Computed values

We ran DFT (PBEsol) on Ca4As2BrI (space group R-3m, #166) and found that its formation energy per atom is -1.6 eV/atom.
We ran r2SCAN meta-GGA on Al5PdY (space group P4/mmm, #123) (-0.5% uniaxial strain parallel to [100]) and found that its density of electronic states g(E) within roughly 0.2 eV on either side of the Fermi level is 0.288 states/eV per atom, its strain energy is 0.270 meV per atom and its tension-positive uniaxial stress is -0.963 GPa.
We ran PBEsol+D3(BJ) on CdI2-type SiS2 and found that its mean atomic volume is 17 A^3/atom. Experimentally, SiS2 (I-42d) has a volume of 21.34 Å³/atom (diffraction).
When C4H9NO2Se (space group P-1) (on the lattice of C4H9NO2S) is calculated with r2SCANh, the theoretical minimum direct band gap is 5.143 eV.
We ran rev-vdW-DF2 on Ba2AuAg3Ge4 (space group P-4m2) (at 6 GPa) and found that its density of electronic states g(E) within roughly 0.2 eV on either side of the Fermi level is 0.475 states/eV per atom.
When Ta3ZrC3Si (space group R3m, #160) is calculated with MACE-MPA-0 (machine-learned potential), the bulk elastic modulus is 226 GPa.
We ran PBEsol+D3(BJ) on Al4GaSb2As3 (space group I-4m2, #119) and found that its formation energy per atom is -0.2 eV/atom.
When UMo6S8 (space group R-3) is calculated with SOGGA11, the density of electronic states g(E) within roughly 0.4 eV on either side of the Fermi level is 0.469 states/eV per atom, the spin polarization near the Fermi level is 76.99 % and the largest single-site spin moment (m_max) is 2.076 Bohr magnetons.
We ran r2SCAN meta-GGA on TiScCaBaO6 (space group F-43m, #216) (keeping the BaSrScTiO6 lattice) and found that its density of electronic states g(E) within roughly 0.2 eV on either side of the Fermi level is 0.579 states/eV per atom.
When IrYF6 (space group R-3) is calculated with mBEEF (remark: doubtful), the hole eff. mass (directional harmonic avg.) is 4.811 m_e.
We ran HSE06 hybrid DFT on Al6MoNb (space group Cmmm, #65) and found that its density of electronic states g(E) within roughly 0.4 eV on either side of the Fermi level is 0.268 states/eV per atom.
We ran DFT (PBEsol) on Sc6PtS2 (space group P-62m) and found that its mean atomic volume is 18 A^3/atom.